According to hybrid DFT (HSE06), KHBr2 (R-3m) (uniaxially strained by -3.6% along [1-100]) has a volume of 37.0 Å³/atom.
At the PET-OMat-S (machine-learned potential) level, Ge5S2Se2Te (R3m) shows a volume of 23.6 Å³/atom.
At the PET-OMAD-S (machine-learned potential) level, K5AuI3Br (Cm) shows a volume of 40.0 Å³/atom.
At the hybrid DFT (HSE06) level, AuCuSb2Se4 (I-4) shows a volume of 28.7 Å³/atom.
At the DFT (PBEsol) level, HfTiMo2 (Fm-3m) shows a volume of 16.5 Å³/atom.
At the DFT-LDA level, SnPb (P4/mmm) shows a volume of 27.4 Å³/atom.
According to DFT (r2SCAN), SrMg2Al2 (I4/mmm) has a volume of 25.4 Å³/atom.
At the DFT (r2SCAN) level, In4BAs2PSb2 (Cm) (-0.8% biaxial strain in the (001) plane) shows a volume of 26.5 Å³/atom.
According to PET-OMAD-S+D3(BJ) (machine-learned potential), Zn2GeSiAs4 (I-4) has a volume of 21.2 Å³/atom.
According to hybrid DFT (HSE06), ZnSc2SnN4 (I-4) has a volume of 14.0 Å³/atom.
At the hybrid DFT (HSE06) level, In4SiGe3P4 (Cm) shows a volume of 24.6 Å³/atom.
According to DFT (r2SCAN), FeCu2Pt (P4/mmm) has a volume of 12.8 Å³/atom.
According to SevenNet-0 (machine-learned potential), Ti3Cu2 (I4/mmm) has a volume of 15.1 Å³/atom.
At the hybrid DFT (HSE06) level, B2 NiMn (uniaxially strained by +4.5% along [111]) shows a volume of 13.4 Å³/atom. In the lab, unstrained NiMn (Pm-3m) shows a volume of 13.23 Å³/atom (diffraction).
According to hybrid DFT (HSE06), Nb2PtAl3 (Cmmm) (-1% biaxial strain in the (001) plane) has a volume of 15.6 Å³/atom.
At the DFT (PBEsol) level, ZnHgS2 (Pmn21) (+1.5% equibiaxial strain in (001)) shows a volume of 23.2 Å³/atom.